LaSbSe [Imm2]; HSE06 hybrid DFT; bandgap calculated with spin–orbit coupling (SOC) 0.00 eV
Ag2Au5Zn2In [P4/mbm]; r2SCAN meta-GGA; bandgap calculated with spin–orbit coupling (SOC) 0.00 eV
Sc6P2TeSe3 [C2/m]; HSE06 hybrid DFT; bandgap calculated with spin–orbit coupling (SOC) 0.00 eV
NaHgBi [F-43m]; HSE06 hybrid DFT; bandgap calculated with spin–orbit coupling (SOC) 0.00 eV
ZnInSb [Pnma]; r2SCAN+rVV10; bandgap calculated with spin–orbit coupling (SOC) 0.00 eV
YAu2Zn2Ga [P-3m1]; r2SCAN meta-GGA; bandgap calculated with spin–orbit coupling (SOC) 0.00 eV
dihafnium silicide [P6_3/mmc]; r2SCAN meta-GGA; bandgap calculated with spin–orbit coupling (SOC) 0.00 eV
RbCaMn2I8 [P-3]; r2SCAN+U+rVV10; bandgap calculated with spin–orbit coupling (SOC) 0.00 eV
CaAu4As2 [R-3m]; HSE06 hybrid DFT; bandgap calculated with spin–orbit coupling (SOC) 0.00 eV
La2OsRhAs2O2 [P-4m2]; r2SCAN meta-GGA; bandgap calculated with spin–orbit coupling (SOC) 0.00 eV
Mg2TaNbN4 [P2/m]; r2SCAN meta-GGA; bandgap calculated with spin–orbit coupling (SOC) 0.00 eV
Mg4Ag2Au [R-3m]; r2SCAN meta-GGA; bandgap calculated with spin–orbit coupling (SOC) 0.00 eV
Ca4Au3Sn [R-3m]; r2SCAN meta-GGA; bandgap calculated with spin–orbit coupling (SOC) 0.00 eV
yttrium platinum antimonide [Pnma]; HSE06 hybrid DFT; bandgap calculated with spin–orbit coupling (SOC) 0.00 eV [experiment: YPtSb (F-43m): band gap 0.16 eV (high-temperature resistivity)]
Y4SbAs3 [Cmmm]; r2SCAN+rVV10; bandgap calculated with spin–orbit coupling (SOC) 0.00 eV
BaAg5Sn7 [Imm2]; r2SCAN meta-GGA; bandgap calculated with spin–orbit coupling (SOC) 0.00 eV